Simulation summary

Formula  Symmetry  System  Functional  Remark  Atomic volume [Å3/atom]  measured
AlB2-type holmium diboride  -  (0001) in-plane biaxial strain of +2%  GGA-PBE  -  12  unstrained HoB2 (P6/mmm): volume 11.85 Å³/atom (diffraction)
laitakarite (Bi₄Se₃)  R3̄m, #166  -  rev-vdW-DF2  -  31  volume 30.08 Å³/atom (diffraction)
rhombohedral HfNbN₂  R3̄m, #166  -  PW91  -  11  -
monoclinic La₃YO₆  Cm, #8  -  r2SCAN+rVV10  -  16  -
tetragonal LaYSc₂O₆  P4/mmm, #123  -  GGA-PBE  -  13  -
Pt (platinum)  -  -  GGA-PBE  -  16  volume 15.09 Å³/atom (diffraction)
monoclinic GeSi₂N₄  P2₁/m, #11  (001) in-plane biaxial strain of -3%  GGA-PBEsol  -  11  -
orthorhombic KTiOSe  Pmm2, #25  (100) in-plane biaxial strain of +0.75%  GGA-PBEsol  -  23  -
FeNi  R-3m  -  GGA-PBEsol  -  11  FeNi (P4/mmm): volume 11.49 Å³/atom (diffraction)
tetragonal SrCaTi₂O₆  P4mm, #99  -  MACE-MPA-0+D3(BJ) (machine-learned potential)  -  12  -
monoclinic CrMnB₈  C2/m, #12  +2.4% strain applied along the [100] axis  GGA-PBE  -  7  -
rhombohedral Al₄C₂TeSe  R3m, #160  -  GGA-PBEsol  -  18  -
orthorhombic BaPbZr₂O₆  Amm2, #38  -  GGA-PBE  -  15  -
rhombohedral AlFeO₃  R3c, #161  -  MACE-MPA-0 (machine-learned potential)  not the ground state  10  AlFeO3 (Pna21): volume 9.85 Å³/atom (298 K, diffraction)
C14 Laves phase Fe2Nb  P63/mmc  -  GGA-PBEsol  doubtful  12  -
orthorhombic NbW₂ReTe₈  Pmm2, #25  -  rev-vdW-DF2  -  26  -